Computed values

Compound	Symmetry	Functional	ΔE_f [eV/atom]	expt.
B1 GaN	-	DFT (LDA)	-0.4	GaN (P63mc): formation enthalpy = -100 kJ/mol, or -0.54 eV/atom
Ca5Au2O8	I4/mmm	MACE-MPA-0 (machine-learned potential)	-2.2	-